Computed values

formula  space group  case  method  remark  result  experiment
Cu3Au-type Ag₃In  -  -  DFT-r2SCAN  doubtful  DOS within ~0.2 eV of E_F 0.291 states/eV per atom  -
thortveitite-type Mg₂As₂O₇  C2/m  -  SevenNet-0 (machine-learned potential)  -  volume per atom 12.3 Å3/atom  volume 11.77 Å³/atom (diffraction)
Sr2ZrSnO6  I4/m  -  DFT (LDA)  without LO-TO splitting  highest Γ-point phonon frequency 803 1/cm  -
Ni₃InN  Pm3̄m  -  rSCAN  doubtful  DOS at E_F 0.331 states/eV per atom  -
Fe₅Co₄Pd  P4/mmm  -2% biaxial strain parallel to (001)  vdW-DF-C09  -  magnetization M 2.09 μB per atom  -
ZnGeO₃  C2/c  -  DFT-PBE  -  computed energy band gap 2.11 eV  -
Mn₆Cd₂CN  P4/mmm  -  PW91  -  magnetization M 1.80 μB per atom  -
BiSbSe₃  Cm  -  PET-OMat-S+D3(BJ) (machine-learned potential)  -  K_0 37 GPa  -
InGaAsSb  Pmm2  constrained to the InGaPSb lattice  DFT-PBE  -  average nearest-neighbour interatomic distance 2.572 Å; As-site bond length averaged over the 4 nearest neighbours 2.575 Å  -
zinc-blende GaAs  F4̄3m  -  HSEsol  -  computed energy band gap 1.32 eV  band gap 1.43 eV (sphalerite, at Γ)
Ca₃SiO  Imma  -  DFT-r2SCAN  -  volume per atom 20.7 Å3/atom  Ca3SiO (Pnma): volume 20.98 Å³/atom (diffraction)
ZnGa2S4  -  sheet  PET-MAD-S 1.6+D3(BJ) (machine-learned potential)  -  average in-plane Young's modulus of the sheet 115.5 N/m  -
CrMo₃O₁₂  Pm  -  DFT-PBE  -  electron band mass 1.56 mₑ  -
TaNb5As2P4  Imm2  -0.5% uniaxial strain along [001]  DFT-PBEsol  -  DOS within ~0.4 eV of E_F 0.261 states/eV per atom; strain energy 0.320 meV/atom; tension-positive uniaxial stress -1.024 GPa  -
Ba₂ZrTiO₆  Fm3̄m  -  PBEsol+U  -  computed minimum direct band gap 2.427 eV  -
Sc₂RuAlO₆  P4/mmm  -  DFT-PBEsol  -  calculated density 5.020 g cm⁻³; average nearest-neighbour interatomic distance 1.971 Å; unit-cell parameter a 3.717 Å; unit-cell edge length c 7.518 Å; Sc-site bond length averaged over the 12 nearest neighbours 2.642 Å  -
AlWN₂  Imm2  -  DFT-PBE  -  volume per atom 9.8 Å3/atom  -
Pd2GeSi  P21  +1.6% biaxial strain in the (001) plane, other dimensions held  DFT-PBEsol  -  DOS within ~0.2 eV of E_F 0.307 states/eV per atom; strain energy 8.174 meV/atom; average of the two in-plane principal stresses (tension taken as positive) 5.324 GPa  -
In3SbTe6  R3m  -  rev-vdW-DF2  -  E_form -0.21 eV atom⁻¹  -
M'-YTaO4  P2/c  -0.5% biaxial strain in the (100) plane  TPSS  -  electron band mass 1.72 mₑ  -
Ge₂STe  Cm  +1% biaxial strain parallel to (001)  PBE0  -  computed energy band gap 1.21 eV  -
EuTiB₃  P2₁/m  -  PBE+U  -  magnetization M 0.00 μB per atom  -
Ba₄Ta₂O₉  P6₃/m  +2.4% biaxial strain parallel to (0001)  PET-OMAD-S (machine-learned potential)  -  softest optical mode frequency at q = 0 (negative if unstable) 36.57 1/cm  -
In₅AlN₆  R3  -1.2% biaxial strain parallel to (0001)  DFT-PBE  -  out-of-plane strain normal to (0001) 0.827 %  -
AlB₃N₂Sb₂  R3m  -  MACE-MPA-0 (machine-learned potential)  doubtful: it relaxed to a cell whose proportions differ from the given one's by over 8%; without LO-TO splitting  highest Γ-point phonon frequency 867 1/cm  -
rock-salt GaN  Fm-3m  -  DFT-PBE  -  calculated density 7.149 g cm⁻³; average nearest-neighbour interatomic distance 2.134 Å; unit-cell parameter a 4.269 Å; shortest distance between gallium and a neighbouring atom 2.134 Å  GaN (wurtzite, P63mc): density 6.15 g/cm³ (300 K)
Nb2TiVO8  Cm  -  DFT (LDA)  -  minimum distance from Ti to its nearest neighbors 1.758 Å; maximum first-shell bond length around titanium 2.285 Å  -
Cs₂O  Pnma  -  r2SCAN+rVV10  doubtful: it includes the strain energy of another functional's geometry  relative total energy (R3̄m phase taken as zero) 41.63 meV/atom  -
GeSb₂Se₄  R3̄m  strained +1.12% in shear between [112̄0] and [0001]  DFT-PBEsol  -  strain energy 0.350 meV/atom; shear stress 0.414 GPa  -
TaWS₂Se₂  P3m1  -0.75% biaxial strain parallel to (0001)  r2SCAN+rVV10  -  out-of-plane strain normal to (0001) 0.280 %  -
KSbS₂  R3̄m  -  PET-MAD-S 1.6+D3(BJ) (machine-learned potential)  -  E_form -0.89 eV atom⁻¹  -
WSiC₂  P3m1  -  DFT-PBE  -  volume per atom 11.7 Å3/atom  -